cobalt aluminum silicide CoAl₂Si₂ [C2/m], (010)-oriented surface, slab thickness = 7.3 Å / r2SCAN / mean distance to the nearest neighbour 2.321 Å / distance between the film's outermost nuclei 5.847 Å / shortest distance between two atoms 2.237 Å
scandium iridium silicide Sc₄Ir₂Si [R3̄m], (112̄0)-oriented surface, slab thickness = 11.3 Å / HSE06 / density of states within about 0.2 eV of the Fermi level 0.459 states/eV per atom
Y2Sc2GeBiTe2 [P2/m] / BEEF-vdW / formation energy -1.0 eV per atom
Cs2ScCl5 [P4/mmm], Mg substituting for Sc, 1 in 4 / PBEsol / substitution energy 3.9 eV
In₅AlN₃P₃ [P3m1], neutral interstitial F, 36-atom host supercell / SG4 / density of states within about 0.4 eV of the Fermi level 0.131 states/eV per atom
Ti₂PdAl₈ intermetallic [P4/mmm], Hf atom occupying a Ti lattice site, substituted fraction x = 1/8 / HSEsol / density of states within about 0.4 eV of the Fermi level 0.360 states/eV per atom
Sc₆Sb₃AsSe₂(010) [C2/m], slab thickness = 17.7 Å / PBEsol / density of states within about 0.2 eV of the Fermi level 0.410 states/eV per atom
bandylite (H₄CuBO₄Cl), neutral Cl-on-Cu antisite, 44-atom host supercell / r2SCAN / mean outward shift of the defect site's first shell of neighbours 0.156 Å / largest shift of a host atom 0.436 Å
CrB-type ZrAl [Cmcm], Ta atom occupying a Zr lattice site, substituted fraction x = 1/12 / HSE06 / density of states within about 0.4 eV of the Fermi level 0.468 states/eV per atom
Hf₃C₂Si [P6₃/mmc] / vdW-DF3-opt2 (remark: doubtful: it includes the strain energy of another functional's geometry) / formation energy -1.0 eV per atom
titanium rhodium arsenide TiRhAs [Pnma] / r2SCAN / lattice constant a 6.362 Å / lattice constant b 3.812 Å / lattice constant c 7.392 Å; vs measured: a = 6.334, b = 3.816, c = 7.388 Å (diffraction, on the paper's own axes)
tin niobium vanadium sulfide SnNbVS₆ [P3m1], P atom occupying a S lattice site (site 5 of 6), P doping level: 16.7% / LDA / density of states within about 0.4 eV of the Fermi level 0.428 states/eV per atom / spin polarisation near the Fermi level 40.19 % / net spin moment of the cell 1.025 μB / largest spin moment on one atom 1.008 μB